Calculated properties

Compound, Space group, Case, Method, Atomic volume [Å3/atom], expt.
InNiSn, F-43m, -, PBEsol, 19.3, -
RbNaAuBi, Ama2, -, r²SCAN+D4, 33.4, -
LaYV2O8, I-4m2, at 6 GPa, MACE-MPA-0 (machine-learned potential), 14.1, -
CaMgScAg3, I4/mmm, -, PBEsol, 20.5, -
Zr3C2N, I4/mmm, -, optB88-vdW, 12.8, -
HgTe, F-43m, at 1 GPa, r²SCAN-L, 35.5, HgTe (F-43m) at ambient pressure: volume = 33.70 Å³/atom (diffraction)
In2Ga2NSb3, P3m1, -, LDA, 25.7, -
L10 VIr, P4/mmm, under biaxial strain of -0.5% in the (100) plane, r²SCAN, 13.5, unstrained VIr (P4/mmm): volume = 14.00 Å³/atom (diffraction)